Task: estimate the PBE result for Na8InHg3Pb4 (P-6m2).
Answer: lattice constant a 5.254 Å, unit-cell parameter c 20.39 Å, crystal density 5.891 g/cc and mean nearest-neighbour distance 3.207 Å

Task: estimate the PBE+D3(BJ) result for HfSnO4 (P-3m1) (-2% (0001) biaxial strain).
Answer: lattice constant a 3.160 Å, unit-cell parameter c 9.317 Å, crystal density 7.444 g/cc, mean nearest-neighbour distance 2.090 Å, shortest bond length from Sn to its first coordination sphere 2.100 Å and maximum first-shell bond length around tin 2.100 Å

Task: estimate the PBE result for SrCu2O3 (Cmmm) (-1% (001) biaxial strain).
Answer: lattice constant a 3.941 Å, lattice parameter b 11.46 Å, unit-cell parameter c 3.581 Å, crystal density 5.392 g/cc, mean nearest-neighbour distance 2.020 Å and shortest bond length from Cu to its first coordination sphere 1.893 Å
In the lab, SrCu2O3 (Cmmm) shows a = 3.93 Å (290 K, powder X-ray diffraction, on the paper's own axes).

Task: estimate the PBEsol result for ZrSi2O6 (C222) (-4.5% (100) biaxial strain).
Answer: lattice constant a 5.413 Å, lattice parameter b 9.473 Å, unit-cell parameter c 5.740 Å, crystal density 2.746 g/cc, mean nearest-neighbour distance 1.648 Å and shortest bond length from Si to its first coordination sphere 1.611 Å